rVV10 gives C6H14N2Te10 (space group P-1, no. 2) (-2.4% uniaxial strain along [100], other dimensions held) a computed bandgap energy of 0.69 eV. HSEsol gives antiperovskite Ti3InN (-1.2% biaxial strain in the (111) plane) a computed bandgap energy of 0.00 eV. PBEsol0 predicts that PbTe (space group P63/mmc) (-2% uniaxial strain along [0001]) (remark: doubtful) has a computed bandgap energy of 0.70 eV. Experiment gives unstrained PbTe (rock salt, Fm-3m) a band gap of 0.19 eV (4 K, earlier experiment). rev-vdW-DF2 predicts that HgP2 (space group P63/mmc, no. 194) (+3% biaxial strain in the (0001) plane, other dimensions held) has a computed bandgap energy of 0.22 eV. r2SCAN predicts that ordered In0.75Ga0.25N (space group Pm-3m, no. 221) has a computed bandgap energy of 0.00 eV. LDA predicts that PdZnIn4 (space group P4/mmm, no. 123) has a computed bandgap energy of 0.00 eV. revTPSS predicts that Cu6SnO8 (space group Fm-3m, no. 225) (at 6 GPa) has a computed bandgap energy of 0.00 eV. HSE06 gives ordered CaS0.8Se0.2 (space group C2/m, no. 12) (+2.25% shear strain between [001] and [010]) a computed bandgap energy of 3.24 eV.